Simulation summary

Nb1 O4 Y1 [P2/c], (010) in-plane biaxial strain of +0.75%
functional: PBE
unit-cell parameter a: 5.174 angstrom
unit cell dimension b: 5.447 angstrom
c: 5.382 angstrom
ρ: 5.411 g/cc
average nearest-neighbor distance: 1.985 angstrom
shortest O nearest-neighbour distance: 1.869 angstrom
experiment: unstrained Nb1 O4 Y1 (β-fergusonite, C2/c): density = 5.57 g/cm³ (calculated from cell)

Al1 N6 Sc4 Y1 [P4mm], (001) in-plane biaxial strain of -2%
functional: vdW-DF-C09
calculated VBM–CBM gap: 0.0 eV

Cr1 N4 V1 W2 [Pmm2]
functional: PBE
calculated VBM–CBM gap: 0.0 eV

KNbO3 [P4mm], +1.5% biaxial strain in the (001) plane
functional: PBE
orientationally averaged electronic relative permittivity ε_r,∞: 6.189
zero-frequency electronic refractive index (directional average): 2.488
refractive index difference n_e − n_o: -0.075
experiment: unstrained KNbO3 (Amm2): electronic permittivity = 4.5 (single crystal, at 1060 nm, square of refractive index at 1.06 um), refractive index = 2.33 (at 633 nm); unstrained KNbO3 (orthorhombic, Amm2): size of the birefringence = 0.1323 (single crystal, at 1064 nm)

InNbO2S2 [P21], +0.8% biaxial strain in the (001) plane
functional: PBEsol
maximum first-shell S–neighbour separation r_max: 3.205 angstrom
ε_⊥ (normal to the (001) plane): -0.407 %

ordered ZnSn0.5Ge0.5O3 [R3]
functional: HSE06@PBE
calculated direct band gap: 3.481 eV

C2 Pt1 Rb2 [P-3m1], at the lattice parameters of K2PtC2
functional: PBE
remark: doubtful
low-frequency dielectric constant: 11

orthorhombic perovskite MgTiO3
functional: LDA
remark: doubtful: it includes the strain energy of another functional's geometry
total energy with respect to the I4/mcm structure: -163.2 meV/atom

ordered MgSn0.5Ge0.5O3 [R3], (11-20) in-plane biaxial strain of -2%
functional: PBE
c: 13.53 angstrom
ρ: 5.357 g/cc
average nearest-neighbor distance: 1.956 angstrom
shortest O nearest-neighbour distance: 1.879 angstrom
maximum first-shell O–neighbour separation r_max: 2.186 angstrom
ε_⊥ (normal to the (11-20) plane): 1.406 %

In2AlN3 [I-4m2]
functional: PET-MAD-S 1.6 (machine-learned potential)
elastic tensor component C44: 108.5 GPa
Voigt-Reuss-Hill Poisson ratio ν_VRH: 0.292
Vickers hardness predicted by an empirical model: 11.62 GPa
speed of sound (longitudinal, polycrystalline): 6.584 km s⁻¹
isotropic aggregate V_S: 3.566 km s⁻¹
θ_D from elastic constants: 495.6 K

In2 Li1 Lu2 Zn1 [P-6m2]
functional: PET-OMat-S (machine-learned potential)
atomic volume: 22 Å³ per atom

ordered MgS0.5Se0.5 [P-4m2], uniaxially strained by -1.6% along [001]
functional: PBE
calculated VBM–CBM gap: 2.9 eV

Mg1 O3 Zr1 [I4/mcm]
functional: PBE
calculated VBM–CBM gap: 2.1 eV

LiAuTaI6 [R3]
functional: LDA
calculated VBM–CBM gap: 0.0 eV

Ga1 N5 Sc2 Y2 [R3m], at the lattice parameters of Y2Sc2InN5
functional: PW91
calculated VBM–CBM gap: 0.5 eV

Ni3 Pd1 Si4 [Pm]
functional: PBEsol
shortest Ni nearest-neighbour distance: 2.236 angstrom
maximum first-shell Ni–neighbour separation r_max: 2.741 angstrom

KTaO3 [Pm-3m]
functional: PBEsol
unit-cell parameter a: 3.991 angstrom
ρ: 7.002 g/cc
average nearest-neighbor distance: 2.161 angstrom
shortest K nearest-neighbour distance: 2.822 angstrom
maximum first-shell K–neighbour separation r_max: 2.822 angstrom
experiment: a = 3.989 Å (perovskite), density = 7.013 g/cm³ (perovskite type, X-ray cell volume)

P2 Pd3 S8 [P-3m1], uniaxially strained by +1.5% along [1-100]
functional: GLLB-SC
calculated direct band gap: 2.671 eV

TiW5N6 [P-31m]
functional: PET-OMat-S (machine-learned potential)
elastic tensor component C44: 289.4 GPa

Al2 Ca1 [I4/mmm]
functional: LDA
E_form: -0.2 eV atom⁻¹
experiment: Al2 Ca1 (Fd-3m): formation enthalpy = -100 kJ/mol

As2 Ga3 Sb1 [Imm2], (100) in-plane biaxial strain of -1%
functional: MACE-MPA-0+D3(BJ) (machine-learned potential)
remark: without LO-TO splitting
highest Γ-point phonon frequency: 262 cm-1

Cl1 O4 Rb1 [F-43m], (001) in-plane biaxial strain of +2.4%
functional: mBJ
electron band mass: 1.09 m0

C3 Ge2 Si4 Sn1 [R3m], P = 1.5 GPa
functional: PBE
N(E) within ~0.2 eV of E_F: 0.151 states/eV per atom

Al3B5N8 [Pmm2], at 0.5 GPa
functional: GLLB-SC
remark: doubtful
m_h* (harmonic average over directions): 1.133 m0

S5 Se1 W3, two-dimensional (2D) nanosheet, uniaxial Δa/a_0 = +1.5%, with a the shortest lattice vector
functional: PBE
remark: doubtful
ionization energy: 5.4 eV

TmYAg2 [Fm-3m], +0.75% biaxial strain in the (111) plane
functional: PW91
N(E) within ~0.2 eV of E_F: 3.527 states/eV per atom
average band velocity magnitude at E_F: 1.067 10⁵ m/s
spin polarisation near the Fermi level: -81.32 %
highest spin moment of any atom: 1.277 Bohr magnetons

ordered Ge1.5Si0.5C [P3m1], P = 0.5 GPa
functional: rVV10
atomic volume: 16 Å³ per atom

Al2 Ru3 [P-6m2]
functional: PBEsol
atomic volume: 15 Å³ per atom

sinoite (Si2N2O), (001) in-plane biaxial strain of +1%
functional: LDA
atomic volume: 12 Å³ per atom
experiment: unstrained Si2N2O (Cmc21): volume = 11.70 Å³/atom (diffraction)

ordered Cd0.25Mg0.75S0.5Se0.5 [Cmm2]
functional: PET-OMAD-S (machine-learned potential)
atomic volume: 25 Å³ per atom

Al2 B1 N3, two-dimensional (2D) nanosheet, -2% in-plane biaxial strain
functional: PET-MAD-S 1.6 (machine-learned potential)
lowest optical-branch frequency at the BZ center (negative for an imaginary mode): 101.9 cm-1

beta-quartz GeO2 [P6222]
functional: WC
remark: doubtful
m_h* (harmonic average over directions): 3.785 m0